First-principles data

Compound  Symmetry  System  Theory  Remark  Result  experimental value
ordered In₀.₄Ga₀.₄Al₀.₂As  R3m, rhombohedral  +2% (0001) biaxial strain  PET-MAD-S 1.6 (machine-learned potential)  -  volume 25.8 Å3/atom  -
CaSn₃O₄  -  two-dimensional crystal  SCAN  doubtful  EA 1.68 eV  -
CaPbHfTiO6  Pm  at 3 GPa  r²SCAN  doubtful: the cells may differ in a second way, such as a distortion that only some of them made, so their differences needn't come from the stated change  theoretical electronic band gap 2.86 eV  -
β-Li₂SO₄  -  -  GGA-PBE  -  volume 12.1 Å3/atom  volume = 11.70 Å³/atom (diffraction)
ordered Cd₀.₅Hg₀.₅Se₀.₅Te₀.₅  P3m1, trigonal  -  MACE-MPA-0 (machine-learned potential)  -  volume 33.8 Å3/atom  -
TlGaSSe  -  two-dimensional crystal  r²SCAN  doubtful  valence band maximum below the vacuum level 5.24 eV  -
Rb₂CaHfSe₄  C2/m, monoclinic  +3.6% [100] uniaxial strain  HSE06@PBE  -  theoretical lowest direct bandgap 1.916 eV  -
TiMoN₂  P-3m1, trigonal  lattice fixed to that of HfMoN₂  r²SCAN  doubtful  average electron speed at the Fermi level 3.259 10⁵ m/s  -
YSc4GaN6  Cmmm  +1.6% biaxial strain in the (010) plane  r²SCAN  -  maximum distance from Ga to its first-shell neighbors 2.318 Å; ε⊥ (normal to the (010) plane) -1.013 %  -
GeSi4  R3m  +2% uniaxial strain along [0001]  GFN1-xTB (tight binding)  -  theoretical lowest direct bandgap 0.991 eV  -
Ba₂TiRuO₆  P4/mmm, tetragonal  -  GGA-PBEsol  -  density of states within about 0.2 eV of the Fermi energy 0.369 states/eV per atom; spin polarization around the Fermi energy 17.75 %; max. atomic spin moment ms 0.378 μ_B  -
Na₃AuI₄  R-3m, rhombohedral  -  PET-MAD-S 1.6 (machine-learned potential)  without LO-TO splitting  highest phonon wavenumber at q = 0 (without LO–TO splitting) 180 cm⁻¹  -
ordered NaBeAs₀.₅Sb₀.₅  P-6m2, hexagonal  -  PBE0@PBE  -  theoretical electronic band gap 1.96 eV  -
Ta2NbAl9  Fmmm  -  GGA-PBEsol  doubtful: it includes the strain energy of another functional's geometry  formation enthalpy -0.36 eV per atom  -
Cd₃Al  P4/mmm, tetragonal  -  GGA-PBE  -  formation enthalpy 0.09 eV per atom  -
ordered W₀.₂₅Mo₀.₇₅S₂  -  two-dimensional crystal, uniaxially strained by +4.5% along a shortest lattice vector  r²SCAN  -  EA 4.58 eV  -